Simulation summary

formula  symmetry  case  functional  result  experimental value
tetragonal Al5 La1 Y4  P4/mmm  -  DFT (r2SCAN)  DOS near E_F (about ±0.2 eV) 0.354 states/eV per atom  -
tetragonal Ca1 Pt1 Zn2  P4/mmm  -  rev-vdW-DF2  DOS near E_F (about ±0.2 eV) 0.397 states/eV per atom  -
rhombohedral Ca1 O6 Pb2 Ru1  R-3  -  DFT (r2SCAN)  net magnetization 0.20 Bohr magnetons per atom  -
Y2Ge2O7  C2/m  -  hybrid DFT (HSE06)  cell volume per atom 14.1 Å³/atom  Y2Ge2O7 (P43212): volume = 13.01 Å³/atom (295 K, diffraction)
tetragonal Al4 Co6 Mn1 V1  I4/mmm  -  DFT (PBEsol)  mixing energy relative to MnCo3Al2 and VCo3Al2 in the P4/mmm structure -18.88 meV atom⁻¹; Poisson's ratio (Hill) 0.280; aggregate compressional wave velocity V_P 7.013 km/s; v_t (polycrystal) 3.879 km/s; Debye temperature Θ_D from the average sound velocity 572.9 K  -
beta-SeO2  Pmc2_1  biaxially strained by +1.6% in the (001) plane  r2SCAN+D3(BJ)  largest O–ligand distance in the first coordination shell 1.816 Å  -
orthorhombic Ba1 Pb3 S4  Cmmm  uniaxial [010] strain of +0.8%  DFT (r2SCAN)  largest Pb–ligand distance in the first coordination shell 3.068 Å; average transverse strain -0.098 %  -
orthorhombic Ba1 Si1 Sr1  Pnma  -  PET-OMAD-S (machine-learned potential)  E_form -0.38 eV/atom  -
rhombohedral Ba4 H1 I1 N2  R-3m  -  PET-OMat-S (machine-learned potential)  wavenumber of the lowest-lying optical phonon at the Brillouin zone centre (negative if imaginary) 23.06 cm^-1  -
monoclinic Al1 Ga3 O8 Ti1  Cm  -  hybrid DFT (HSE06)  calculated energy band gap 4.34 eV  -
Rb2RuClBr5  I4mm  -  DFT (PBEsol)  net magnetization 0.22 Bohr magnetons per atom  -
cubic Ag1 Au1 Sc1 Y1  F-43m  -  DFT (r2SCAN)  bulk modulus 93 GPa  -
tetragonal As1 Si1 Te2 Zr2  P-4m2  biaxially strained by +0.75% in the (001) plane  r2SCAN+rVV10  DOS near E_F (about ±0.2 eV) 0.228 states/eV per atom; strain energy 1.369 meV atom⁻¹; mean in-plane stress σ_∥ (positive = tensile) 1.298 GPa  -
orthorhombic Cu2 Ge1 S2 Se1  Imm2  -  DFT (r2SCAN)  largest Ge–ligand distance in the first coordination shell 2.463 Å  -
cubic Pd1 Ru1 Zn2  Fm-3m  -  MACE-MPA-0 (machine-learned potential)  wavenumber of the lowest-lying optical phonon at the Brillouin zone centre (negative if imaginary) 137.0 cm^-1  -
orthorhombic Ge2 N2 O1  Cmc2_1  uniaxial [010] strain of +1%  DFT (r2SCAN)  lattice parameter a 9.308 Å; unit cell dimension b 5.832 Å; unit cell dimension c 5.121 Å; ρ 4.522 g/cm^3; average distance from each atom to its closest neighbor 1.784 Å; shortest bond length from N to its first coordination sphere 1.822 Å  Ge2 N2 O1 (Cmc21): a = 9.312, b = 5.755, c = 5.105 Å (diffraction, on the paper's own axes)